Computed values

We ran HSE06+D3(BJ) on 4H-S2Sn and found that its computed electronic band gap is 2.2 eV. In the lab, S2Sn (P63mc) shows a band gap of 2.22 eV (4-layer polytype, optical absorption).
We ran WC on orthorhombic I4KRb3 [Cmmm] and found that its computed electronic band gap is 3.8 eV.